Computed values

1. trigonal ClH3Pb2 (P-3m1): DFT (PBEsol) atomic volume 16.2 Å^3/atom
2. Ruddlesden-Popper Ba2SnO4 (I4/mmm), -1% uniaxial strain along [110]: DFT (LDA) (remark: doubtful) orientationally averaged effective hole mass (harmonic average) 1.775 mₑ
3. triclinic C8H16N2O8S2 (P-1), at 6 GPa: HSE06+D3(BJ) theoretical minimum direct band gap 4.347 eV
4. rhombohedral GeSc4Se8Sn (R3m): DFT (PBEsol) theoretical minimum direct band gap 0.888 eV
5. tetragonal Ga2PtSiSr (I4mm), at 2.5 GPa: DFT (r2SCAN) atomic volume 19.3 Å^3/atom
6. tetragonal AgBaGa6 (P4/mmm): DFT (r2SCAN) Voigt–Reuss–Hill shear modulus 22.85 GPa, Hill Young's modulus E_H 60.87 GPa, elastic modulus C11 87.31 GPa, elastic modulus C12 45.94 GPa, elastic modulus C13 40.43 GPa, elastic modulus C33 118.6 GPa
7. rhombohedral AlIn4Sb5 (R-3m): hybrid DFT (HSE06) theoretical bandgap 0.00 eV
8. In2CoNiSn2 (R3m): MACE-MPA-0 (machine-learned potential) (remark: without LO-TO splitting) top zone-centre optical mode 188 cm^-1
9. orthorhombic BrClO2Rb6 (Cmmm): DFT (PBEsol) orientationally averaged effective hole mass (harmonic average) 1.129 mₑ
10. monoclinic C12H6N2O2S (P2_1/c): HSE06+D3 unit-cell parameter a 4.544 Å, lattice constant b 20.82 Å, c lattice constant 11.54 Å, mass density 1.581 g/cm^3, mean NN distance 1.216 Å, β (conventional cell) 111.3 degrees; vs experiment: a = 4.43 Å (single crystal, 120 K, single-crystal X-ray diffraction, on the paper's own axes)
11. tetragonal Co4FeSn5 (P4/mmm): OFR2 theoretical bandgap 0.00 eV
12. C14H16Cl2N2O6 (P-1), at 8 GPa: r²SCAN+D3(BJ) unit-cell parameter a 4.616 Å, lattice constant b 6.243 Å, c lattice constant 11.14 Å, mass density 2.144 g/cm^3, mean NN distance 1.160 Å, minimum distance from N to its nearest neighbors 1.015 Å; vs experiment: C14H16Cl2N2O6 (P-1): a = 4.966, b = 7.477, c = 11.845 Å (single crystal, 180 K, single-crystal X-ray diffraction, on the paper's own axes)